C14H4Br10 [P-1]
functional: r²SCAN+rVV10
volume: 17.0 Å3/atom
measured: volume 17.65 Å³/atom (273 K, diffraction)

ZnFeGaO₄ [Imma]
functional: HSE06 hybrid DFT
highest Fe on-site moment magnitude within atom-centered spheres: 4.06 Bohr magnetons
highest O on-site moment magnitude within atom-centered spheres: 0.19 Bohr magnetons